crystal; symmetry; case; lab value; theory; remark; result
orthorhombic Si2GeSn; Pmm2; neutral point defect Sn(Si) (next to 2 Si and 2 Sn), biaxial ε_∥ = +2% on (001) ≡ {001}_tet, 32 atoms/cell; -; LDA; -; calculated HOMO-LUMO energy gap ΔE_HL 0.000 eV
(100) orthorhombic rubidium trisulfide surface; Cmc2_1; 14.7 Å thick film; -; PBEsol; -; ionisation energy 4.5 eV
ThTi2O6; C2/c; -; -; HSE06; -; "calculated max. energy gap near E_F 4.856 eV; calculated HOMO-LUMO energy gap ΔE_HL 4.856 eV"
LiSiNO; Pca21; (100) surface, 10.4 Å film; -; PBEsol; -; surface energy per unit area 1.7 J/m^2
(11-20) silicon-XII surface; -; hydrogen-terminated film, 16.5 Å thick; -; AM05; -; ionisation energy 4.3 eV
rhombohedral In4Al3GaO12; R3; -; -; PBE; -; electron effective mass 0.23 m0
Sn3Ge2Si; P3m1; P substituting for Ge (next to 4 Sn), 25% P; -; r2SCAN; -; DOS within ~0.4 eV of E_F 0.171 states/eV per atom
rhombohedral Ga2TeSe; R3m; atomically thin sheet, number of layers: 1; GaTe0.5Se0.5 (alloy, monoclinic, C2/m): band gap 1.8 eV (nanostructure, photoluminescence); HSE06@PBE; -; calculated energy band gap 1.9 eV
(001) monoclinic Ru2Rh surface; C2/c; 8.5 Å thick film; -; LDA; -; work function Φ 5.4 eV
tetragonal W2CrMoO12; P4; -; -; PBEsol; doubtful: the cell and its end members may not have kept one structure; mixing energy relative to WMoO6 and WCrO6 in the P4cc structure 13.57 meV per atom
Bi5SbTe2Se7; -; atomically thin sheet; -; PBEsol; -; EA 5.0 eV
(110) tetragonal FeRu surface; P4/mmm; 3.6 Å thick film; -; PBE; doubtful; DOS within ~0.2 eV of E_F 2.213 states/eV per atom